Simulation summary

crystal, symmetry, case, method, remark, computed electronic band gap [eV], observed
La₂PdAl₆, P-3m1, -, HSE06, -, 0.00, -
HfIrGe, Pnma, "(100) slab, film thickness 12.9 Å", HSE06, -, 0.00, "bulk HfIrGe (Pnma): band gap = 0 eV (a metal, no gap)"
scheelite-type RbO₄I, -, -, HSE06, doubtful: two programs disagree under PBEsol, 4.72, -
PdNiSn, -, "(010) surface slab, thickness t ≈ 9 Å (ordered-cell indices), Ag substitution at the outermost Pd sites", r2SCAN, -, 0.00, -
CuTiGe, P63mc, -, PBEsol, -, 0.00, -
CuBi₃O₆, P2/m, "(110) slab, film thickness 9.5 Å", PBEsol, -, 0.26, -
Sc2ZnAl2, P4/mbm, "(100) surface, 9.8 Å film", HSE12s, -, 0.00, -
Mo₂S₃Te, P2/m, "2D sheet, layer count 3", N12-SX, -, 1.27, -
Ga₃Al₂InSb₃As₃, P1, -, TASK, -, 0.76, -
La6ZnBi2, P-62m, "(10-10) surface, 15.0 Å film", HSE06, -, 0.00, -
PdWP₂, P6₃/mmc, "(10-10) slab, film thickness 11.8 Å", HSE06, -, 0.00, -
SrPtWO₆, P312, "(11-20) slab, film thickness 10.5 Å", LDA, doubtful: the gap is so narrow that the bands may be crossed or inverted, 0.02, -
PtAs, P6₃/mmc, -, HSE06, -, 0.00, -
KLi2Sb, -, "(010) film, about 14 Å thick (on the ordered crystal's own axes), with Na for the outermost Li", HSE06, -, 0.89, -
CaPt₂AlGe, P4/nmm, -, r2SCAN, -, 0.00, -
CdZn4S5, Imm2, "(100) surface, 5.8 Å film", HSEsol, -, 3.26, "CdZn4S5 (alloy, F-43m): band gap = 3.25 eV (film, 190 nm, optical absorption)"
MgScHfFe, P4mm, -, PBEsol, -, 0.00, -
ZrTe₂, C2/m, "(010) slab, film thickness 5.8 Å", HSE06, -, 0.00, -
T-YTaO₄, I4₁/a, -, HSE06, -, 6.05, "YTaO4 (phase not stated): optical gap = 5.1 eV (undoped, absorption and luminescence spectra)"
In₂TeMoO₈, Cmmm, "(100) slab, film thickness 10.1 Å", HSE06, -, 0.00, -
CaTl₃, Pm-3m, "(311) slab, film thickness 5.7 Å", r2SCAN, -, 0.00, "bulk CaTl3 (Pm-3m): band gap = 0 eV (a metal, no gap)"
In₂Ga₃BAs₆, Pm, -, HSE06, -, 0.60, -
BaCaCdAs₂, Cmc2₁, -, HSE06, -, 1.35, -
Pb₄Se₃Te, Fmmm, -, LDA, doubtful: the gap is so narrow that the bands may be crossed or inverted, 0.13, -